First-principles data

formula, symmetry, system, theory, mean atomic volume [Å3/atom], experiment
ordered PbS₀.₅Se₀.₂₅Te₀.₂₅, I4̄m2, -, DFT (LDA), 27.1, -
Li₅VO₅, C2/m, -, DFT-PBEsol, 8.7, -
AgCuPS4, I-4, -, DFT (LDA), 20.1, -
ordered Ba₀.₂₅Sr₀.₇₅O, Pm3̄m, -, hybrid DFT (HSE06), 18.2, -
MoRh₆Ga, P4/mmm, -, r2SCAN+SOC, 13.9, -
Ta, Im-3m, -, PET-OMAD-S (machine-learned potential), 17.7, volume = 18.01 Å³/atom (diffraction)
HfZrSi2, Amm2, -, DFT-PBEsol, 16.9, -
Cs₂ZnCl₅, P4/mmm, -, DFT (r2SCAN), 32.4, -
InAsSb₂Se₂Te₄, Pm, -, r2SCAN+D3(BJ), 29.0, -
hexagonal barium dibromide, -, uniaxially strained by -1.5% along [11̄00], DFT (r2SCAN), 34.2, unstrained BaBr2 (Pnma): volume = 33.90 Å³/atom (diffraction)
In4RhCu, I422, -, DFT (r2SCAN), 19.5, -
Ba2Al3Ge, P-6m2, -, SevenNet-0 (machine-learned potential), 30.4, -
Hf₄N, Pm3̄m, -, MS-PBEl, 17.9, -
Hf₂SiN, Immm, -, PET-OMat-S (machine-learned potential), 15.3, -
Cs2NaInI4, P2/m, -, DFT (r2SCAN), 47.9, -
GaSbO4, P2/c, -, OFR2, 10.6, -
Eu2PdPtGe6, Amm2, -, MACE-MPA-0 (machine-learned potential), 20.8, -
CsYRuH₆, F4̄3m, -, DFT (LDA), 12.0, -
TiRu₂Ni, P4/mmm, -, DFT (r2SCAN), 13.1, -
Cs₂PdSe₂, Immm, -, PET-OMAD-S (machine-learned potential), 31.1, -
NbWSSe3, P3m1, +1.6% biaxial strain in the (0001) plane, r2SCAN+D3(BJ), 21.2, -
CuGa2AsS2, I-4m2, -1% uniaxial strain along [100], hybrid DFT (HSE06), 20.2, -
BaAuInGe2, I-4m2, -, DFT-PBEsol, 23.6, -
KAgO₂, C2/c, -, MS1, 20.3, -
Li2CN2, R-3m, -, PET-MAD-S 1.6 (machine-learned potential), 10.6, Li2CN2 (I4/mmm): volume = 11.78 Å³/atom (diffraction)
PtInSi, F4̄3m, -, SG4, 18.9, -
Al₃PAs₂, Cmc2₁, -, GFN1-xTB (tight binding), 21.5, -
TiAl₅, Amm2, -, DFT-PBEsol, 16.0, -
AgAl5, C2/m, -, EAM (force field), 16.6, -
Pd₂Au₂Zn, I4/mmm, -, AM05, 15.1, -
hexagonal La2O3, P-3m1, +3% uniaxial strain along [11-20], DFT (r2SCAN), 16.5, unstrained La2O3 (Ia-3): volume = 18.62 Å³/atom (diffraction)
YSc2AlN4, Pmmm, -, DFT-PBEsol, 11.3, -